A sheet of GaS in R3m (1 layer) was studied in PBE+D3(BJ), where its calculated band gap equals 2.55 eV. In experiments on GaS (3-layer polytype, R3m), the band gap is 2.53 eV (nanostructure, optical).
AlIn3N4 in P-43m was studied in r2SCAN+D3(BJ), where its calculated band gap equals 0.90 eV.